Calculated properties

Sn2Sb2SeTe4 (Cm), (010) surface, 9.1 Å film / DFT (PBEsol) / mean NN distance: 2.861 Å / geometric slab thickness excluding atomic radii: 6.624 Å / shortest interatomic distance: 2.673 Å
Bi2InSbTe6 (No. 8), two-dimensional (2D) nanosheet, 2 layers / PBE+D3(BJ) (remark: doubtful) / ionization potential: 4.82 eV
4H-silicon carbide, aluminum substituting for silicon (AlSi) (site 2 of 2), 1 in 16 / PBE+rVV10L / theoretical max. energy gap near E_F: 1.986 eV / theoretical electronic gap between occupied and empty levels: 0.000 eV [expt.: undoped SiC (4H, P63mc): band gap = 3.23 eV (300 K)]
hexagonal tungsten disilicide (0001) (No. 180), 8.8 Å film / DFT (PBE) / WF: 4.27 eV [expt.: WSi2 (I4/mmm): work function = 4.7 eV (approximate mid-value of reported values)]
TiCl3, sheet / DFT-LDA / electronic density of states near the Fermi level (within about 0.4 eV): 0.737 states/eV per atom / degree of spin polarisation around E_F: 80.93 % / highest spin magnetic moment among all atomic sites: 0.752 μ_B
CsRbClI (P4mm), neutral Cl vacancy, 32-atom cell, from the pure elements / PET-OMat-S (machine-learned potential) / formation energy E_f: 3.82 eV
ordered Hf0.25Zr0.5Ti0.25Si (No. 6), sodium substituting for zirconium (NaZr) (site 1 of 2), 1 in 8 / DFT (PBE) / substitution energy E_sub: 3.31 eV
Li2Bi2Se3S (Imm2), (100) surface, 5.6 Å film / RPBE / ionization potential: 4.73 eV
Nb2SC MAX phase, boron substituting for carbon (BC), 1 in 8 / DFT (PBE) (remark: doubtful: it includes the strain energy of another functional's geometry) / substitution energy E_sub: -0.34 eV
HfTi2MoN4 (P3m1), Zr substituting for Hf, 1 in 4 / DFT (PBE) / electronic density of states near the Fermi level (within about 0.4 eV): 0.528 states/eV per atom
RhCo (No. 187) / SevenNet-l3i5 (machine-learned potential) / average volume per atom: 12.6 Å3/atom
CdMnBr2Cl2, sheet / DFT (PBEsol) / electron affinity (EA): 4.38 eV
Ta2W2Mo (Cm) / PET-OMat-S (machine-learned potential) / bulk modulus B_0: 242 GPa
WSSe (No. 164), two-dimensional (2D) nanosheet, 3 layers / LDA+SOC / theoretical E_gap: 0.76 eV [expt.: WSSe (P3m1): optical gap = 1.89 eV (film, 1 layer, 4 K, reflectance contrast and photoluminescence)]
copper manganese tin sulfide (Cu2MnSnS4) (No. 42) / PET-OMat-S (machine-learned potential) / average volume per atom: 20.6 Å3/atom
ramsdellite manganese dioxide (100) (No. 62), 18.1 Å film / DFT-LDA (remark: not the ground state) / WF: 6.83 eV [expt.: MnO2 (β, P42/mnm): work function = 5.38 eV (pyrolytic, n-type, high vacuum after heat treatment)]
TaNbC2 (R-3m), (11-20) surface, 9.5 Å film / optB86b-vdW / electronic density of states near the Fermi level (within about 0.2 eV): 0.407 states/eV per atom
NbCu (10-10) (No. 194), 6.9 Å film / DFT (PBE) / electronic density of states near the Fermi level (within about 0.2 eV): 0.553 states/eV per atom
ordered Mo0.5W0.5Si2 (No. 65) / DFT (PBEsol) / electronic density of states near the Fermi level (within about 0.4 eV): 0.124 states/eV per atom / arithmetic mean of the Voigt and Reuss shear moduli: 195.6 GPa / Hill-averaged Young's modulus: 455.6 GPa / frequency of the highest optical mode at Γ in the computed cell: 445.9 1/cm / directionally averaged bare plasma frequency: 2.602 eV / directionally averaged resistivity–mean free path product: 48.95 10⁻¹⁶ Ω m²
RbLuSe2 (No. 166) / HSE06@PBE / theoretical minimum direct band gap: 3.423 eV
ordered MoS1.25Se0.25Te0.5 (No. 8), two-dimensional (2D) nanosheet, 2 layers / rev-vdW-DF2 (remark: doubtful) / ionization potential: 4.56 eV
BaSnO3 (Cmmm), neutral Ba vacancy, under -1.2% of biaxial strain in the (110) plane, 30-atom cell / r2SCAN meta-GGA / total magnetic moment per cell: 2 μ_B / highest spin magnetic moment among all atomic sites: 0.134 μ_B
HfNb3N4 (Imm2) / PET-OMat-S (machine-learned potential) (remark: without LO-TO splitting) / maximum zone-center phonon frequency (no LO-TO splitting): 642 1/cm
Ca2Ti2O5S (No. 38) / DFT (PBE) (remark: doubtful) / m_e*: 0.93 mₑ
KPt2Se3 (No. 166) / r2SCAN+rVV10 / theoretical max. energy gap near E_F: 1.060 eV / theoretical electronic gap between occupied and empty levels: 1.060 eV
Na2Pt (P63/mmc), (10-10) surface, 12.7 Å film / PET-OMat-S (machine-learned potential) / E_surf: 0.46 J/m²
BaSrSnTiO6 (No. 25) / DFT (PBE) / arithmetic mean of the Voigt and Reuss shear moduli: 80.81 GPa / Hill-averaged Young's modulus: 200.1 GPa / frequency of the highest optical mode at Γ in the computed cell: 724.8 1/cm / Hill-averaged Poisson ratio: 0.238 / polycrystalline longitudinal sound velocity: 6.295 km s⁻¹ / polycrystalline transverse sound velocity: 3.690 km s⁻¹
Cs2Pb2Br3Cl3 (Fmmm) / MACE-MPA-0+D3(BJ) (machine-learned potential) / bulk modulus B_0: 22 GPa
TiNiSi4 (11-20) (No. 166), 3.6 Å film / DFT-LDA / WF: 4.42 eV
β-diniobium nitride, neutral nitrogen vacancy (VN) (site 1 of 2), 27-atom cell, Nb-rich / DFT (PBEsol) / formation energy E_f: 0.52 eV
TiSi3C4 (No. 115), hafnium substituting for titanium (HfTi), 1 in 4 / PET-OMat-S (machine-learned potential) / substitution energy E_sub: 0.22 eV
NbSiC2 (P3m1), Ga substituting for Si (site 2 of 2), 25% Ga / DFT-LDA / electronic density of states near the Fermi level (within about 0.4 eV): 0.287 states/eV per atom